First-principles data

r2SCAN+rVV10 predicts that LiLu3SiS7 in No. 173 has a calculated VBM–CBM gap of 2.93 eV.

HSE06 gives LiAgTa2O6 in R3 a calculated VBM–CBM gap of 3.88 eV.

HSE06 gives Ag2ZnI4 in No. 82 a calculated VBM–CBM gap of 3.16 eV.

HSE06 gives La2SnSe4 in No. 24 a calculated VBM–CBM gap of 1.99 eV.

an optimally tuned hybrid with spin-orbit coupling predicts that LuTeI in No. 59 has a calculated VBM–CBM gap of 2.25 eV.

r²SCAN predicts that HfMoB4 in P6/mmm has a calculated VBM–CBM gap of 0.00 eV.

DD-r2SCANH with spin-orbit coupling predicts that Li4ZnTeO6 in No. 5 has a calculated VBM–CBM gap of 6.44 eV.

HSE06 predicts that SrMgSn2O6 in No. 12 has a calculated VBM–CBM gap of 4.63 eV.

HSE06 predicts that HgCd(SCN)4 in No. 82 has a calculated VBM–CBM gap of 3.60 eV. Measurements on HgCd(SCN)4 (I-4) find a band gap of 3.27 eV.

G0W0 with spin-orbit coupling gives CsNaO in No. 14 a calculated VBM–CBM gap of 3.35 eV.

G0W0 with spin-orbit coupling predicts that NaBiCr2O8 in No. 119 has a calculated VBM–CBM gap of 3.98 eV.

HSE06 gives Tl3BS3 in No. 11 a calculated VBM–CBM gap of 1.50 eV.

DD-r2SCANH with spin-orbit coupling gives CsCuO in No. 63 a calculated VBM–CBM gap of 3.05 eV.

optB86b-vdW predicts that TaO2I in Cmcm has a calculated VBM–CBM gap of 0.67 eV.

r²SCAN gives GaAl in No. 63 a calculated VBM–CBM gap of 0.00 eV.

PBEsol predicts that PbBi2S4 in R-3m has a calculated VBM–CBM gap of 0.78 eV.

r²SCAN predicts that BaHgIn in No. 44 has a calculated VBM–CBM gap of 0.00 eV.

r2SCAN+D4 predicts that ZnUO4 in No. 166 has a calculated VBM–CBM gap of 2.45 eV.

HSE06 gives defect chalcopyrite HgGa2S4 a calculated VBM–CBM gap of 2.70 eV. Experimentally, it has a band gap of 2.84 eV (single crystal, photoelectric measurements).

HSE06 predicts that TlInSe2 in No. 194 has a calculated VBM–CBM gap of 0.44 eV. As measured, TlInSe2 (I4/mcm) has a band gap of 1.2 eV (indirect).

r2SCAN+rVV10 predicts that GeSbTe in No. 164 has a calculated VBM–CBM gap of 0.00 eV.

r2SCANh predicts that ScW2C in No. 139 has a calculated VBM–CBM gap of 0.00 eV.

HSE06 gives Ba2BiGaO6 in No. 225 a calculated VBM–CBM gap of 0.31 eV.

HSE06 gives BiRuTe in P21/c a calculated VBM–CBM gap of 0.82 eV.

DD-r2SCANH with spin-orbit coupling gives BaSrNH in No. 160 a calculated VBM–CBM gap of 2.87 eV.

r²SCAN predicts that Sb8O11 in Imm2 has a calculated VBM–CBM gap of 2.16 eV.

HSE06 predicts that CsLuCdTe3 in Cmcm has a calculated VBM–CBM gap of 2.19 eV.

DD-r2SCANH with spin-orbit coupling gives LiTaSi2O7 in No. 4 a calculated VBM–CBM gap of 7.97 eV.

r²SCAN gives CdTl6Sb in No. 225 a calculated VBM–CBM gap of 0.00 eV.

HSE06 gives KZnScS3 in No. 63 a calculated VBM–CBM gap of 3.14 eV.

r2SCAN+rVV10 gives Tl2Mo3Te3 in No. 63 a calculated VBM–CBM gap of 0.00 eV.

r2SCAN+rVV10 gives Rb2KNaO2 in Ibam a calculated VBM–CBM gap of 2.49 eV.